We ran r2SCAN+rVV10 on TlGaS₂ (No. 187) and found that its hole mass (harmonic mean over directions) is 0.344 m_e. When fcc Pt is calculated with DFT-r2SCAN, the volume is 15 Å³/atom. Experimentally, it has a volume of 15.08 Å³/atom (diffraction). When Bi₂O₂Se (No. 139) ([001] axis strained uniaxially by +4.5%) is calculated with MS2, the volume is 19 Å³/atom. In experiments on unstrained Bi2O2Se (I4/mmm), the volume is 18.49 Å³/atom (diffraction). We ran DFT-PBE on ScIn₇N₈ (No. 12) ([001] axis strained uniaxially by -2%) and found that its volume is 13 Å³/atom. When bct Sn (No. 139) (+2.4% equibiaxial strain in (110)) is calculated with LAK, the volume is 30 Å³/atom. Experimentally, unstrained Sn (I4/mmm) has a volume of 29.51 Å³/atom (diffraction). We ran DFT-r2SCAN on CdZnO₂ (No. 8) and found that its volume is 14 Å³/atom. We ran DFT-PBE on PtTiSi2 (Pmn21) and found that its formation energy is -0.6 eV/atom. When TaNbW₂Te₈ (No. 187) is calculated with vdW-DF-C09, the formation energy is -0.2 eV/atom.